BeSiN2 (P21/m) by DFT (PBE) → volume 9 Å³ per atom [measured: BeSiN2 (Pna21): volume = 8.36 Å³/atom (diffraction)]
BaMg2Mo3O12 (R-3c, No. 167) by r²SCAN+U → energy of formation -2.5 eV per atom
Fe2O3 (P3121) by r²SCAN+U → volume 14 Å³ per atom [measured: Fe2O3 (R-3c): volume = 10.06 Å³/atom (diffraction)]
BaMo2Ge2 (I4/mmm) by r2SCAN meta-GGA → volume 22 Å³ per atom